First-principles data

MACE-MPA-0 (machine-learned potential) predicts that Ta4PdPt5 (Amm2) has a formation energy per atom of -0.6 eV per atom. r2SCAN predicts that ordered Ta0.5Nb0.5Au5 (C2/m) has a formation energy per atom of 0.1 eV per atom. r2SCAN gives SrB2C2 (I4/mcm) a formation energy per atom of -0.4 eV per atom. GAM predicts that Sr3PbS4 (Pmmm) (remark: doubtful: it includes the strain energy of another functional's geometry) has a formation energy per atom of -1.5 eV per atom. HSE06 gives lithium aluminum diselenide (P-4m2) a formation energy per atom of -1.2 eV per atom. HSE06 predicts that TiZnAl2 (I4/mmm) (remark: doubtful: it includes the strain energy of another functional's geometry) has a formation energy per atom of -0.2 eV per atom. In experiments on TiZnAl2 (alloy, Pm-3m), the formation enthalpy is -140 kJ/mol (300 K, direct drop calorimetry). r2SCAN gives Rb2Na2ZrS3Se (P1) a formation energy per atom of -1.5 eV per atom. HSE06 predicts that Mg3Pd4Al2 (P-3m1) (remark: doubtful: it includes the strain energy of another functional's geometry) has a formation energy per atom of -0.9 eV per atom.